First-principles data

Crystal  Space group  Method  Incompressibility [GPa]  measured
HfPt₅Zn₂  I4/mmm  DFT-r2SCAN  219  -
Ag7IrF12  P-1  DFT-r2SCAN  45  -
CsNd₂Ag₃Te₅  Cmcm  r2SCAN+rVV10  37  -
SrIrGa2  Cmcm  DFT-r2SCAN  67  -
Mg₄AuSn  R3̄m  DFT-r2SCAN  51  -
BaPt2ZnGa  I-4m2  DFT-r2SCAN  89  -
CaCu2O2  I41/amd  DFT-r2SCAN  92  -
ZrAs2O7  C2/c  DFT-r2SCAN  81  -
Y₂NiCuC  P4/mmm  DFT-r2SCAN  109  -
YRh₄Sn₆  I4̄2m  DFT-r2SCAN  121  -
Ru3P2  P-3m1  DFT-r2SCAN  237  -
C7H9NO4S  P-1  r2SCAN+rVV10  20  -
Ta3W3B4  Amm2  DFT-r2SCAN  317  -
Nb₂V₃Ni  P6₃/mmc  DFT-r2SCAN  203  -
Sc₃Pd₂AuIn₃  P6̄2m  DFT-r2SCAN  105  -
Y₂Cu₆Ga  P3̄m1  DFT-r2SCAN  106  -
Ta2CoAl3  P63/mmc  DFT-r2SCAN  179  -
syngenite K₂Ca(SO₄)₂·H₂O  -  DFT-r2SCAN  39  -
YHf₂Pd₉  P4/mmm  DFT-r2SCAN  172  -
La₂MgCrO₆  P1̄  r2SCAN+U  165  -
AgSbS2  Pnma  DFT-r2SCAN  38  -
Bi₂Cu(SeO₃)₄  P2₁/c  DFT-r2SCAN  41  -
rhombohedral molybdenum diboride  -  DFT-r2SCAN  312  bulk modulus = 314 GPa (powder, synchrotron XRD in diamond anvil cell to 24.1 GPa)
Sc₆Sn₂B  Fm3̄m  DFT-r2SCAN  74  -
LaAsP₄  P2₁/m  DFT-r2SCAN  60  -
YMoF₆  R3̄  r2SCAN+U  6  -
Cu₈Zn₂Al  C2/m  DFT-r2SCAN  148  -
Sc₄CoRh₃  Pmmm  DFT-r2SCAN  135  -
Y₂IrSi₂  C2/m  DFT-r2SCAN  116  -
La2CuTe  Cmcm  r2SCAN+rVV10  56  -
Y3IrAl3SnSi  P-6  DFT-r2SCAN  97  -
La₄NS₃Cl₃  P6₃mc  DFT-r2SCAN  60  -